Computed values

1. MgZnO₂ in P4/mmm, No. 123, (110) surface plane, film thickness 12.6 Å: DFT (PBEsol) specific surface energy 1.1 J/m^2
2. NbSnS₂Se₂ in Pm, No. 6, two-dimensional crystal, thickness of 2 layers: rev-vdW-DF2 (remark: doubtful) WF 5.6 eV
3. Na₄SSe in P4/mmm, No. 123, (101) surface plane, film thickness 15.3 Å: LAK conduction band minimum below the vacuum level 1.4 eV
4. YPbPS in P4/mmm, No. 123: DFT (PBEsol) (remark: without LO-TO splitting) highest phonon wavenumber at q = 0 (without LO–TO splitting) 215 1/cm
5. Al2TeSe, sheet: r2SCAN meta-GGA (remark: doubtful) E_vac − E_VBM 5.8 eV
6. Si₂CGe in P3m1, No. 156, (112̄0) surface plane, film thickness 3.5 Å: r2SCAN meta-GGA specific surface energy 0.4 J/m^2
7. In₃Al₂P₃As₂ in Cm, No. 8, (010) surface plane, film thickness 4.1 Å: DFT (PBEsol) conduction band minimum below the vacuum level 3.7 eV
8. ilmenite-type LiNbO₃ in R3̄, No. 148, (101̄1) surface plane, film thickness 8.7 Å: DFT (PBE) E_vac − E_VBM 7.3 eV
9. CdBe₄Se₅ in I4̄m2, No. 119, (100) surface plane, film thickness 7.4 Å: DFT (PBEsol) calculated min. direct gap 1.868 eV
10. HfNbTi2O8 in P1, neutral Ti vacancy (site 2 of 2), 36-atom cell, from the pure elements: r2SCAN meta-GGA (remark: doubtful: it includes the strain energy of another functional's geometry) E_f 7.6 eV
11. TiSiC₂ in P3m1, No. 156, Nb_Ti center (site 2 of 3), site fraction 1/9: DFT (PBE) (remark: doubtful: the moment doesn't fit the electron count, so bands are partly filled on this k-mesh) total spin magnetic moment of the cell 0.750 μ_B, maximum local spin moment 0.090 μ_B
12. Cd4Te3Se in P-43m: PET-MAD-S 1.6 (machine-learned potential) V/N 34 Å³/atom
13. wurtzite InSb in P63mc, (10-10) surface, 8.0 Å film: WC calculated min. direct gap 0.798 eV; vs measured: bulk InSb (zincblende, F-43m): band gap = 0.17 eV (300 K)
14. Pt₅InP in P4/mmm, No. 123, Oᵢ× center, 28-atom supercell: DFT (PBEsol) largest displacement magnitude among host-lattice atoms 0.535 Å
15. GaS in P6̄m2, No. 187: r²SCAN+D3(BJ) me* 0.52 mₑ
16. AlBN₂, (112̄0)-cut slab, ca. 7 Å thick: HSE06@PBE conduction band minimum below the vacuum level 2.2 eV
17. Sr2ZnN2 in I4/mmm: r2SCAN meta-GGA (remark: doubtful) hole conductivity effective mass (directional harmonic mean) 0.800 mₑ
18. Mg₂CdZnO₄ in Pmm2, No. 25: PBEsol+D3(BJ) calculated largest spacing between adjacent energy levels near the Fermi level 1.298 eV, calculated E_gap (HOMO-LUMO) 1.298 eV
19. BiSbSe₃ in R3m, No. 160, two-dimensional crystal, thickness of 2 layers: r²SCAN+D3(BJ) (remark: doubtful) E_vac − E_VBM 5.5 eV
20. Tl₂Ga₂SSe₃ in P3m1, No. 156, P_Se center (site 2 of 3), 16.7% P doping: HSEsol calculated E_gap (HOMO-LUMO) 0.000 eV
21. stishovite (SiO2) in P42/mnm, (100) surface, 10.6 Å film: r²SCAN+D3(BJ) calculated min. direct gap 5.348 eV; vs measured: bulk SiO2 (P42/mnm): optical gap = 8.75 eV (single crystal, 290 K, optical absorption threshold)
22. NaCl-type LaAs: DFT (PBE) V/N 30 Å³/atom; vs measured: volume = 28.72 Å³/atom (diffraction)
23. WMoS4, sheet, under +2% of biaxial strain in its plane: DFT (PBE) unit cell dimension a 3.249 Å, lattice parameter b 5.629 Å, thickness d from the bottommost to the topmost atom 3.094 Å
24. CoSO in P3m1, neutral S vacancy, 27-atom cell: DFT (PBEsol) (remark: doubtful) DOS near EF (about ±0.4 eV) 0.900 states/eV per atom, spin polarization P close to the Fermi level -14.05 %